Simulation summary

Crystal	Symmetry	Case	Method	Remark	Maximum zone-center phonon frequency (no LO-TO splitting) [cm-1]	experiment
SiSn	P63mc	-	MACE-MPA-0 (machine-learned potential)	without LO-TO splitting	304	-
VN	P63/mmc	(0001) biaxial strain, ε = -0.5%	GFN1-xTB (tight binding)	without LO-TO splitting	459	-
tiemannite (HgSe)	-	(111) biaxial strain, ε = -2.4%	PET-MAD-S 1.6 (machine-learned potential)	without LO-TO splitting	126	unstrained HgSe (F-43m): highest zone-centre phonon 132 cm⁻¹ (far-infrared reflectivity)
InGaAsBi	Pmm2	-	PET-OMAD-S (machine-learned potential)	without LO-TO splitting	209	-
LaTiNSe2	I212121	-	MACE-MPA-0 (machine-learned potential)	without LO-TO splitting	627	-
ZnCdTe2	P3m1	(0001) biaxial strain, ε = +0.5%	PET-MAD-S 1.6 (machine-learned potential)	without LO-TO splitting	174	-
Zn4CdAu2Fe	R-3m	-	PET-OMat-S (machine-learned potential)	without LO-TO splitting	187	-
cubic perovskite ZrBaO3	-	[111] axis strained uniaxially by +2.4%	revPBE	without LO-TO splitting	468	unstrained ZrBaO3 (cubic perovskite, Pm-3m): highest zone-centre phonon 516 cm⁻¹ (single crystal, infrared reflectivity with Kramers-Kronig analysis)
Mg4AgAs3	P-6m2	-	PET-OMAD-S (machine-learned potential)	without LO-TO splitting	321	-
3C-SiC	F-43m	-	non-SCC DFTB (tight binding)	without LO-TO splitting	751	highest zone-centre phonon 797.5 cm⁻¹ (3C (zinc blende), 292 K, FTIR reflectance)
VWSi2	Pmmm	-	PET-MAD-S 1.6 (machine-learned potential)	without LO-TO splitting	412	-
AlInPAs	R3m	(0001) biaxial strain, ε = +2%	PET-OMAD-S+D3(BJ) (machine-learned potential)	without LO-TO splitting	371	-